First-principles data

DFT-PBE gives the HfN/HfO$_{2}$/SiO$_{2}$ heterostructure (t_HfO$_{2}$ = 1.8 nm, t_SiO$_{2}$ = 0.7 nm) whose cap, oxygen and contact planes respectively contain 1 Zr, 3 vacant site(s) and 4 vacant site(s) an ideal work of separation of 8.01 J m-2.
DFT (r2SCAN) predicts that orthorhombic strontium aluminum selenide (SrAl$_{2}$Se$_{4}$) in #66 has a calculated minimum vertical gap between the valence and conduction bands of 3.76 eV.
DFT (r2SCAN) predicts that HfO2: the (−111) surface of monoclinic HfO2 with 1 O and 4 H added, structure 08e428 has an E − E$_{start}$ of -3.26 eV.
DFT-PBE gives a (01$\bar{1}$5)-oriented surface of rhombohedral intermetallic Rb$_{4}$Au$_{7}$Sn$_{2}$ in #166 (remark: perhaps lowered by a distortion) a surface formation energy of 0.30 J m-2.
DFT (r2SCAN) predicts that La3Cu4Sn4 in Immm has a ΔH$_{f}$ of -0.58 eV atom⁻¹.
DFT-PBE gives Ba2La2Ac2Rh11 in P-3m1 a calculated bandgap of 0.00 eV.
DFT (r2SCAN) predicts that AcCuO2 in R-3m has a surface energy weighted by Wulff facet area fractions of 0.62 J m-2, a Wulff area ratio A$_{hkl}$/A$_{total}$ for the dominant form of 89 %, an ECS flatness of 1, an equilibrium crystal shape (ECS) elongation of 1.49, a Wulff shape sphericity Ψ of 0.83 and a 5 nm particle formation energy of -2.346 eV atom⁻¹.
r2SCAN+rVV10 predicts that a (11$\bar{2}$0)-oriented surface of hexagonal RbSb$_{4}$O$_{6}$I in #191 has a semilocal IP of 5.14 eV and an E$_{vac}$ − E$_{CBM}$ (semilocal DFT) of 2.40 eV.
r2SCAN+rVV10 predicts that monoclinic thallium lead copper oxide (TlPbCuO$_{2}$) in #11 has a ΔH$_{f}$ of -0.78 eV atom⁻¹.
DFT (r2SCAN) predicts that the (101) surface of L10 AgAu in P4/mmm has a surface formation energy of 0.91 J m-2.
DFT (r2SCAN) predicts that orthorhombic potassium iridium germanide (KIrGe) in #63 has a volume per atom of 29.9 Å³/atom.
DFT-PBE predicts that the (110) surface of RhBe in Pm-3m has a work function of 4.90 eV.
Our DFT code (PBEsol) predicts that Al2O3: α-Al2O3 with 1 O and 4 H added, in charge state +2, structure eae861 has an E − E$_{start}$ of -1.64 eV.
DFT-PBE predicts that the (001) surface of BaRu2Ge2 in I4/mmm (another cut) has a surface formation energy of 0.84 J m-2.
DFT (r2SCAN) predicts that the (110) surface of B2 RhAl in Pm-3m has a work function of 4.93 eV.
B3LYP-D3(BJ) energies with OrbMol vibrations in transition-state theory and a hole-coating simulation predicts that SiMe(C(C(F)(F)F)(C(F)(F)F)C(F)(F)F)Cl2, 300 °C has a log₁₀ of the coated fraction of the slower-reacting surface of -4.54.
Our DFT code (r2SCAN) gives GaP, doped with 10^18.95 cm⁻³ Be, grown at 1000 °C with anion share 0 (remark: in holes, at the solubility limit) a log10 of the maximum achievable doping in cm⁻³ of 19.62.
DFT (r2SCAN) predicts that tetragonal intermetallic MgIrPt$_{2}$ in #123 has a ΔH$_{f}$ of -0.42 eV atom⁻¹.
DFT (r2SCAN) gives a (111)-oriented surface of tetragonal intermetallic WBe$_{12}$ in #139 a surface formation energy of 2.55 J m-2.
DFT (r2SCAN) predicts that cubic sodium lithium aluminum hydride (Na$_{2}$LiAlH$_{6}$) in #225 has a volume per atom of 9.6 Å³/atom.
the learned potential PET-MAD, at its own relaxed structure and not DFT's gives CsLiTl2O4 in R3m a mean atomic volume of the MLFF-optimized structure of 15.61 Å³/atom, a formation energy ΔE$_{f}$ with structures relaxed and evaluated by a machine-learned interatomic potential of -1.140 eV atom⁻¹ and a machine-learned force field energy above the hull of competing phases at MLFF-optimised geometries of 54 meV atom⁻¹.
r2SCAN+rVV10 gives a (11$\bar{2}$0)-oriented surface of hexagonal potassium gold telluride (KAuTe) in #194 a surface formation energy of 0.40 J m-2.
rev-vdW-DF2 gives monoclinic scandium telluride (ScTe$_{3}$) in #11 a ΔH$_{f}$ of -0.71 eV atom⁻¹.
DFT (LDA) predicts that tetragonal intermetallic Mg$_{4}$Ir$_{2}$Pt in #139 has a ΔH$_{f}$ of -0.45 eV atom⁻¹.
In the lab, Lu2Ti2O7 (Fd-3m) shows a density of 7290 kg/m³. DFT (r2SCAN) predicts that pyrochlore lutetium titanate has a ρ$_{calc}$ of 7.41 g/cm3, an energy above the lowest-energy combination of other phases of 19 meV atom⁻¹ and a cohesive energy per atom of 7.04 eV atom⁻¹.
r2SCAN+rVV10 predicts that Cu3PSe2S2 in Pmn21 has a magnetic moment of 0.00 μ_B/atom.
DFT (r2SCAN) gives tetragonal intermetallic Zr$_{3}$Ga$_{2}$ in #127 a ΔH$_{f}$ of -0.62 eV atom⁻¹.
r2SCAN+rVV10 gives a (110)-oriented surface of tetragonal LiTe$_{2}$O$_{4}$Cl in #123 a semilocal IP of 6.46 eV and an E$_{vac}$ − E$_{CBM}$ (semilocal DFT) of 5.89 eV.
VASP (PBEsol) gives 10^17.5 cm⁻³ Na-doped SnSe from growth at 300 °C and anion share 1 a log10 of the hole concentration in cm⁻³ of 19.51 and a supersaturation expressed as a chemical potential difference of -0.470 eV.
GW (G0W0 from r2SCAN) gives Ba3GeO5 in P4/ncc (start: r²SCAN) a calculated bandgap of 5.32 eV.
an estimate of Ce³⁺'s light (PBEsol ΔSCF and a learned potential's force constants, scaled to measurement) gives Ca2SiO4 in Fddd an estimated photon energy of 5d → 4f emission from trivalent cerium of 3.12 eV.
DFT (r2SCAN) gives tetragonal rhodium iridium tin phosphide (Rh$_{3}$Ir$_{2}$Sn$_{2}$P) in #107 a ρ$_{calc}$ of 10.84 g/cm3, an energy above the lowest-energy combination of other phases of 416 meV atom⁻¹, a cohesive energy per atom of 5.15 eV atom⁻¹ and an electronic density of states at the Fermi level N(E$_{F}$) of 0.71 per eV per atom.